SnSiO4 (space group Cmmm, no. 65), +1.5% (001) biaxial strain, out-of-plane dimension fixed | HSE06@PBE | calculated band gap 3.30 eV
NaBiS2 (sodium bismuth sulfide) (space group Fdd2, no. 43) | HSE06@PBE | calculated band gap 1.72 eV [measured: NaBiS2 (alloy, Fm-3m): band gap 1.4 eV (nanostructure, optical absorption)]
hexagonal tungsten disilicide | hybrid DFT (HSE06) | calculated band gap 0.46 eV [measured: WSi2 (hexagonal, P6222): band gap 0.4 eV (film, thermal gap from intrinsic region above 800 K, metastable phase, sheet resistivity vs temperature)]
CuPt-ordered Ga2PAs (space group R3m, no. 160) | revPBE | calculated band gap 0.82 eV [measured: Ga2PAs (alloy, F-43m): band gap 2.0 eV (300 K)]
Ti7C3N4 (space group R3m, no. 160), (11-20)-plane biaxial strain: -1.5% | DFT (PBEsol) | calculated band gap 0.00 eV
BaFCl (space group F-43m), at 4 GPa | DFT (r2SCAN) | calculated band gap 6.99 eV
MoGeSi (space group I4mm, no. 107), (001)-plane biaxial strain: -2% | DFT (PBE) | calculated band gap 0.00 eV
BN (boron nitride) (space group F-43m, no. 216), pressure: 4.5 GPa | DFT-LDA | calculated band gap 4.39 eV [measured: BN (cubic, F-43m) at ambient pressure: band gap 6.4 eV]
PbS2O5 (space group P21/c) | TPSS | calculated band gap 3.85 eV
PbHgS2 (space group P3m1) | WC | calculated band gap 0.83 eV
Ga3P2As (space group I-4m2, no. 119) | PBE0 | calculated band gap 2.80 eV
TaSn (space group P63mc, no. 186) | DFT (PBEsol) | calculated band gap 0.00 eV
K6Si2O7 (space group P21/c, no. 14), pressure: 16 GPa | GLLB-SC | calculated band gap 9.02 eV
cubic cesium lead trifluoride, (001)-plane biaxial strain: +1% | WC | calculated band gap 2.79 eV
ScGe2SbS5 (space group P3m1, no. 156) | PBE0 | calculated band gap 1.80 eV
WReS4 (space group P21/m, no. 11), pressure: 6 GPa | DFT-LDA | calculated band gap 0.00 eV